Computed values

Compound	Space group	Case	Functional	Result	lab value
NaLuS2	R-3m	-	vdW-DF2	calculated energy band gap 2.4 eV	-
monoclinic Cs2SnCl4Br2	C2/m	-	r²SCAN+D3(BJ)	average volume per atom 32 Å3/atom	-
monoclinic Zn2Ge2Bi3As	C2	constrained to the Zn2Sn2Bi3As lattice	PBEsol	lowest optical-branch frequency at the BZ center (negative for an imaginary mode) 39.74 cm^-1	-
chalcopyrite MgSiAs2	I-42d	-	TASK	calculated energy band gap 2.1 eV	band gap = 1.83 eV